Simulation summary

Q: What does r2SCAN+rVV10 give for Ta4Mo2C5 (C2, no. 5)?
A: The E_f is -0.5 eV per atom.

Q: What does MACE-MPA-0 (machine-learned potential) give for Ni4Au3In3 (P2/m, no. 10)?
A: The E_f is -0.1 eV per atom.

Q: What does AM05 give for MgCdSc3Ag (I4/mmm) (remark: doubtful: it includes the strain energy of another functional's geometry)?
A: The E_f is -0.2 eV per atom.

Task: estimate the SCAN+rVV10 result for ScTiCo4Ga6 (Amm2, no. 38).
Answer: E_f -0.4 eV per atom

Q: What does PBEsol give for Pt3Zn2O8 (C2/m, no. 12)?
A: The E_f is -0.8 eV per atom.

Q: What does r2SCAN+D3(BJ)-ATM give for a 2D sheet of ZrPt4S5Se5 (Cm, no. 8) (1 layer)?
A: The E_f is -0.7 eV per atom.

Q: What does PBEsol give for TiAlBr6 (R-3)?
A: The E_f is -1.2 eV per atom.

Task: estimate the r2SCAN+rVV10 result for Sr4Ni4Sb3AsN2 (P1) (remark: doubtful: it includes the strain energy of another functional's geometry).
Answer: E_f -0.7 eV per atom

Task: estimate the MS-PBEl result for Bi2Sb2As3P (Cm, no. 8) (remark: doubtful: it includes the strain energy of another functional's geometry).
Answer: E_f 0.1 eV per atom

Task: estimate the HSE06 result for Y2Pd3Pt3Si (P1, no. 1) (remark: doubtful: it includes the strain energy of another functional's geometry).
Answer: E_f -1.2 eV per atom

Task: estimate the MS0 result for Ca2Mg2SiGe (Imma, no. 74) (remark: doubtful: it includes the strain energy of another functional's geometry).
Answer: E_f -0.5 eV per atom

Q: What does vdW-DF2 give for ScSiGeTaO8 (I-4m2, no. 119)?
A: The E_f is -2.9 eV per atom.

Q: What does r2SCAN+rVV10 give for In2GaAl2As5 (C2, no. 5) (remark: doubtful: it includes the strain energy of another functional's geometry)?
A: The E_f is -0.5 eV per atom.

Q: What does PBEsol give for BaSr4Ta4O15 (P3m1)?
A: The E_f is -3.1 eV per atom.

Task: estimate the r²SCAN result for Ti5Ru3 (P4/mmm, no. 123).
Answer: E_f -0.6 eV per atom

Task: estimate the LDA result for Ti2Ge (I4/mmm, no. 139) (remark: doubtful: it includes the strain energy of another functional's geometry).
Answer: E_f -0.7 eV per atom

Task: estimate the PBEsol result for four-layer hexagonal barium ruthenate.
Answer: E_f -1.9 eV per atom

Q: What does PBEsol give for Zr3MoW (Cmcm, no. 63) (remark: doubtful: it relaxed to a cell whose proportions differ from the given one's by over 8%)?
A: The E_f is 0.1 eV per atom.

Q: What does r2SCAN+D3(BJ) give for NbPo2H (R3m, no. 160)?
A: The E_f is -0.3 eV per atom.

Q: What does LDA give for KBiSSe (Cm, no. 8) (remark: doubtful: it includes the strain energy of another functional's geometry)?
A: The E_f is -0.9 eV per atom.

Q: What does PBEsol give for Cs2VOF5 (I4mm, no. 107)?
A: The E_f is -2.9 eV per atom.

In experiments on NaSO2 (P2/c), the formation enthalpy is -1232 kJ/mol for Na2S2O4, or -1.596 eV/atom (298.15 K, evaluated thermochemical data).
Task: estimate the r2SCAN-L result for NaSO2 (P2/c) (remark: doubtful: it includes the strain energy of another functional's geometry).
Answer: E_f -1.5 eV per atom

Q: What does MACE-MPA-0 (machine-learned potential) give for MgY2HfO6 (P21/c, no. 14)?
A: The E_f is -3.5 eV per atom.

Task: estimate the r2SCAN+D3(BJ) result for PdCuZnAl (P4mm).
Answer: E_f -0.5 eV per atom